Calculated properties

[SCAN] SrGe2S3 in P-3m1: E_f = -0.90 eV atom⁻¹
[DFT (LDA)] ilmenite-type calcium metastannate, -2% equibiaxial strain in (0001): strain energy per atom = 10.22 meV per atom, avg. in-plane stress (+ = tension) = -6.314 GPa
[DFT-PBEsol] Ag2FePbS4 in Fmm2: mean density of states in a window of roughly ±0.4 eV centred on EF = 0.480 states/eV per atom, highest zone-center phonon frequency of the computed cell = 382.9 1/cm, maximum spin magnetic moment on a single atom = 2.577 Bohr magnetons
[TASK] CaPdO3 in Cmcm (remark: doubtful): harmonic average of the effective mass of holes over crystal directions = 2.147 mₑ
[r2SCAN+D3(BJ)] Fr2Li2Hg2Te3Se in C2: harmonic average of the effective mass of holes over crystal directions = 0.429 mₑ
[DFT-PBEsol] Cu2GaAlS3Se in P1 (remark: without LO-TO splitting): top zone-centre optical mode = 427 1/cm
[DFT-PBEsol] Cs4TeSeS4 in Cm: mean atomic volume = 33.8 Å3/atom
[DFT-PBEsol] Ga2Al4P3Sb3 in P3m1: bulk modulus = 63 GPa
[DFT-r2SCAN] MgHf4InC2 in P-6m2: ρph(300 K) in the ab plane = 12.55 micro-ohm cm, c-axis resistivity due to electron-phonon scattering at 300 K = 92.61 micro-ohm cm, EPC constant λ = 0.239, electron mean free path λ (300 K) = 10.28 nm
[DFT-r2SCAN] IrCu2Al in I4/mmm: density = 11.25 g cm⁻³, average nearest-neighbour interatomic distance = 2.551 angstrom, unit cell dimension a = 3.608 angstrom, c-axis length = 7.853 angstrom, Ir-site bond length averaged over the 12 nearest neighbours = 2.628 angstrom
[vdW-DF2] Nb3MoCN2 in Immm: mean atomic volume = 12.6 Å3/atom
[DFT-HSE06] NbVW in P-3m1: mean density of states in a window of roughly ±0.2 eV centred on EF = 0.856 states/eV per atom
[PET-MAD-S 1.6 (machine-learned potential)] La3AgAl3Ge2 in P-62m: bulk modulus = 66 GPa
[DFT-PBEsol] AlN (aluminium nitride) in P4_2/mnm, -1% equibiaxial strain in (110): mean atomic volume = 10.7 Å3/atom [experiment: unstrained AlN (P63mc): volume 10.43 Å³/atom (diffraction)]
[HSE06+D3(BJ)] Ga4TeSe2S in Pm: E_f = -0.62 eV atom⁻¹
[DFT-PBEsol] Pt2RhAuZn2 in I4/mmm: mean atomic volume = 14.4 Å3/atom